Simulation summary

* 1T-HfS2 in P-3m1, +3% biaxial strain in the (0001) plane, other dimensions held: PBE+D3(BJ) calculated energy band gap 1.05 eV; vs experiment: unstrained HfS2 (CdI2-type layered hexagonal, P-3m1): band gap = 2.01 eV (single crystal, 300 K, optical absorption)
* zinc-blende AlAs in F-43m, on the lattice of GaAs: HSE06 hybrid DFT calculated energy band gap 2.11 eV; vs experiment: unstrained AlAs (F-43m): band gap = 2.17 eV (indirect, approximate)
* PtSn4 in Ccce, -1.5% biaxial strain in the (001) plane: GGA-PBEsol calculated energy band gap 0.00 eV; vs experiment: unstrained PtSn4 (orthorhombic PtSn4 type, Ccce): band gap = 0 eV (metallic, no gap)
* Pt, at a pressure of 4 GPa: r2SCAN meta-GGA calculated energy band gap 0.00 eV; vs experiment: Pt (Fm-3m) at ambient pressure: band gap = 0 eV (a metal, no gap)
* trigonal LaBiAl2O6 in P-3m1: RPBE calculated energy band gap 2.32 eV
* cubic Cs2CuF6 in Fm-3m, -3% strain applied along the [111] axis: vdW-DF-cx calculated energy band gap 0.00 eV
* rhombohedral Mg2TiGeO6 in R3: HSE06 hybrid DFT calculated energy band gap 4.85 eV
* tetragonal Hf2CSe2 in I4/mmm: r2SCAN+D3(BJ) calculated energy band gap 0.00 eV
* FeSi-type RuSi in P213: HSE06 hybrid DFT calculated energy band gap 0.75 eV; vs experiment: band gap = 0.26 eV (electrical transport)
* CaCl2-type CaBr2, under biaxial strain of +1.2% in the (100) plane: GGA-PBEsol calculated energy band gap 4.46 eV
* rhombohedral TiVO3 in R3c, under biaxial strain of -1.6% in the (11-20) plane: GGA-PBE calculated energy band gap 0.00 eV
* SiSe2 in Pa-3, on the lattice of SiS2: HSEsol calculated energy band gap 0.00 eV; vs experiment: unstrained SiSe2 (phase not stated): band gap = 2.4 eV
* orthorhombic Ti3WSi8 in Amm2: r2SCAN+D3(BJ)-ATM calculated energy band gap 0.00 eV
* orthorhombic ZrTiGe2 in Pmma, [010]–[001] shear strain: +1.5%: GGA-PBE calculated energy band gap 0.00 eV
* cubic double perovskite Ba2ZnWO6, -1.2% strain applied along the [110] axis: GLLB-SC calculated energy band gap 4.96 eV
* YAlSi2O7 in C2/m: HSE06 hybrid DFT calculated energy band gap 6.32 eV